DFT results

compound & space group & case & theory & remark & cell volume per atom [Å^3/atom] & measured \\
\hline
MoSn3S8 & R-3m & - & r²SCAN & - & 23 & - \\
TiO2 & P3221 & - & PET-OMat-S+D3(BJ) (machine-learned potential) & - & 20 & TiO2 (P42/mnm): volume = 10.38 Å³/atom (diffraction) \\
NiRuSi$_4$ & R$\bar{3}$m & - & GGA-PBE & - & 14 & - \\
ordered W$_{0.5}$Mo$_{0.5}$ & R3 & -2.4% biaxial strain in the (10-10) plane & EAM (force field) & - & 16 & - \\
BaGe$_2$Zr & Pmn2$_1$ & - & GGA-PBEsol & - & 24 & - \\
As$_8$Te$_9$ & R$\bar{3}$m & -1.5% biaxial strain in the (0001) plane & PBE+D3(BJ) & - & 26 & - \\
InGa2AlO6 & R3 & - & SevenNet-l3i5 (machine-learned potential) & - & 10 & - \\
AlSb & F$\bar{4}$3m & - & PET-OMAD-S (machine-learned potential) & - & 29 & volume = 28.86 Å³/atom (diffraction) \\
cubic perovskite I$_3$KSn & - & - & GGA-PBEsol & - & 46 & - \\
CdO$_6$Zn$_5$ & P3m1 & - & GGA-PBE & - & 13 & - \\
MgCu2-type BaPd$_2$ & - & +1.6% biaxial strain in the (001) plane & r²SCAN & - & 22 & - \\
bcc Ni & - & - & GGA-PBE & - & 11 & Ni (Fm-3m): volume = 10.94 Å³/atom (293 K, diffraction) \\
Ge$_3$HfNi$_6$Si$_3$ & P$\bar{6}$m2 & - & PET-MAD-S 1.6 (machine-learned potential) & - & 13 & - \\
W3ReS4Se4 & P3m1 & +2% biaxial strain in the (0001) plane & rev-vdW-DF2 & - & 20 & - \\
I$_6$LiNa$_2$Sb & P4/m & - & GGA-PBE & - & 40 & - \\
Ge & Ia-3 & +1.5% biaxial strain in the (110) plane & GGA-PBEsol & - & 21 & unstrained Ge (Fd-3m): volume = 22.64 Å³/atom (298 K, diffraction) \\
LiNaNb$_2$O$_6$ & R3 & at 4.5 GPa & GGA-PBEsol & - & 11 & - \\
Fe$_5$NiO$_8$ & R$\bar{3}$m & - & PET-OMat-S (machine-learned potential) & not the ground state & 11 & - \\
CrVO4-type FeO$_4$P & - & +1% biaxial strain in the (001) plane & GGA-PBE & - & 11 & unstrained FeO4P (P3121): volume = 13.66 Å³/atom (293 K, diffraction) \\
Au$_2$S$_3$Sn & Imm2 & - & GGA-PBEsol & - & 23 & - \\
NbO$_4$W & Cmmm & +4.5% biaxial strain in the (001) plane & PET-MAD-S 1.6 (machine-learned potential) & - & 12 & - \\
Be3Mn & Pm-3m & - & GGA-PBEsol & - & 8 & - \\
CdMg3S3Te & P3m1 & +2% biaxial strain in the (0001) plane & PET-MAD-S 1.6+D3(BJ) (machine-learned potential) & - & 26 & - \\
SnWO5 & I4mm & - & r²SCAN & - & 19 & - \\
Al$_2$As$_2$GaP & I$\bar{4}$m2 & - & r²SCAN & - & 22 & - \\
AlInO$_3$ & R$\bar{3}$c & - & GGA-PBEsol & - & 10 & - \\
B$_2$CaO$_6$Sn & R$\bar{3}$ & -1% biaxial strain in the (10-10) plane & CHGNet 0.3.0 (machine-learned potential) & - & 11 & unstrained B2CaO6Sn (R-3): volume = 10.96 Å³/atom (diffraction) \\
L11 NiCu & R-3m & - & PET-OMat-S (machine-learned potential) & - & 11 & - \\
Fe3Al & Fm-3m & at 2.5 GPa & PET-OMat-S (machine-learned potential) & - & 12 & - \\
Mo$_4$S$_3$Se$_4$Te & P3m1 & - & r²SCAN+D3(BJ) & - & 20 & - \\
C11b NbSi$_2$ & - & +1% biaxial strain in the (001) plane & r²SCAN & - & 15 & unstrained NbSi2 (P6222): volume = 14.60 Å³/atom (diffraction) \\
CaGe$_2$Pd$_2$ & I4/mmm & +1.5% biaxial strain in the (001) plane & PET-OMAD-S (machine-learned potential) & - & 19 & - \\